Computed values

When anduoite (RuAs2) (+1% biaxial strain in the (001) plane) is calculated with PBE (remark: doubtful), the hole mass (harmonic mean over directions) is 0.295 m_e.

When Pb3SSe2 in C2/m (+2.4% biaxial strain in the (001) plane) is calculated with r2SCAN+rVV10, the volume is 28.6 Å³ per atom.

When HgCdSTe in P3m1 (+1.5% uniaxial strain along [11-20]) is calculated with LDA, the energy relative to the unstrained cell is 0.733 meV/atom and the uniaxial stress, positive in tension is 0.579 GPa.

In experiments on unstrained TlBr (Pm-3m), the electronic permittivity is 5.34 (290 K). In experiments on unstrained TlBr (cubic, Pm-3m), the refractive index is 2.418 (at 589 nm). We ran PBEsol on NaCl-type TlBr (on the lattice of TlI) and found that its mean electronic relative permittivity is 4.525, its long-wavelength refractive index (mean over directions) is 2.127 and its birefringence (extraordinary less ordinary index) is 0.000.

We ran PET-OMat-S (machine-learned potential) on a nanosheet of Co2Cl3Br3 and found that its lowest optical phonon at the zone centre (negative if imaginary) is 85.32 cm⁻¹.

When PbSnSbCl in Amm2 is calculated with rev-vdW-DF2, the density is 6.636 g/cm³, the mean distance to the nearest neighbour is 3.021 Å, the lattice constant a is 3.548 Å, the lattice constant b is 4.834 Å, the lattice constant c is 14.10 Å and the mean distance from the Cl site to its 4 nearest neighbours is 2.999 Å.

We ran r2SCAN on TaNbMo2Al12 in Pmmm (+1.5% biaxial strain in the (001) plane) and found that its density of states within about 0.4 eV of the Fermi level is 0.373 states/eV per atom, its energy relative to the unstrained cell is 6.843 meV/atom and its mean in-plane stress, positive in tension is 4.588 GPa.

We ran PET-OMat-S (machine-learned potential) on Mn3Co3Al2 in P-4m2 (remark: without LO-TO splitting) and found that its highest zone-center phonon is 362 cm⁻¹.

In the lab, HfO2 (P21/c) shows a shear modulus of 109.2 GPa (powder, sonic resonance at room temperature). In the lab, HfO2 (monoclinic, P21/c) shows a Young's modulus of 240 GPa (298 K). In the lab, HfO2 (phase not stated) shows a Poisson's ratio of 0.2. We ran PBEsol on t-HfO2 (remark: doubtful) and found that its shear modulus (Hill average) is 77.94 GPa, its Young's modulus (Hill average) is 207.8 GPa and its Poisson's ratio (Hill average) is 0.333.

We ran PBE on Sn2TiNbO6 in P4/mmm and found that its magnetic moment is 0.01 μB per atom.

Measurements on HgS (phase not stated) find a band gap of 2.0 eV (pigment vermilion). When wurtzite HgS is calculated with PBE0, the calculated band gap is 1.08 eV.

We ran MACE-MPA-0 (machine-learned potential) on Li5ZrNAs2 in P4/mmm and found that its shear modulus (Hill average) is 40.80 GPa, its Young's modulus (Hill average) is 101.0 GPa, its elastic constant C11 is 112.0 GPa, its elastic constant C12 is 29.09 GPa, its elastic constant C13 is 30.44 GPa and its elastic constant C33 is 191.2 GPa.

When Pt5Ni3 in Cmm2 (+2% biaxial strain in the (100) plane) is calculated with PBE, the longest distance from Ni to its first shell of neighbours is 2.913 Å and the strain normal to the (100) plane is -1.518 %.

We ran PBEsol on Ti3NiSi4 in Pm (at 5 GPa) and found that its longest distance from Si to its first shell of neighbours is 2.897 Å and its change in volume is -3.427 %.

We ran PBE on HgZn2Sn in F-43m (at 2 GPa) and found that its mean Fermi velocity is 11.63 10⁵ m/s.

When MgZn2S2Se in P3m1 is calculated with PET-OMAD-S+D3(BJ) (machine-learned potential), the volume is 20.7 Å³ per atom.

When Sr2TiHfO6 in Amm2 (+2% biaxial strain in the (001) plane, other dimensions held) is calculated with PET-OMAD-S+D3(BJ) (machine-learned potential), the energy relative to the unstrained cell is 11.86 meV/atom and the mean in-plane stress, positive in tension is 7.145 GPa.

When Al2AsBi in P3m1 is calculated with LDA+SOC, the volume is 26.4 Å³ per atom.

When BaAg2SnSe4 in I222 (+1.5% uniaxial strain along [001]) is calculated with PBE, the longest distance from Ag to its first shell of neighbours is 2.565 Å and the mean transverse strain is -0.452 %.

When SrPbAsBr in Pmm2 is calculated with PET-MAD-S 1.6+D3(BJ) (machine-learned potential), the volume is 42.8 Å³ per atom.

We ran PBEsol0 on PbSrHf2O6 in Fm-3m and found that its calculated smallest direct gap is 5.320 eV.

When WVO4 in Cmmm is calculated with PBE, the formation energy is -2.15 eV per atom.

As measured, Al0.5In0.5N (alloy, wurtzite, P63mc) has an optical gap of 2.56 eV (film, sputtered on sapphire, degenerate n-type 10^20-10^21 cm-3, Burstein-Moss shifted). When InAlN2 in P3m1 (+1.5% uniaxial strain along [0001]) is calculated with HSEsol, the calculated smallest direct gap is 1.427 eV.

We ran PET-MAD-S 1.6+D3(BJ) (machine-learned potential) on Li2BiSbO6 in R3 and found that its elastic constant C44 is 102.6 GPa, its Poisson's ratio (Hill average) is 0.223, its longitudinal speed of sound in a polycrystal is 6.033 km/s, its transverse speed of sound in a polycrystal is 3.602 km/s and its elastic Debye temperature is 537.9 K.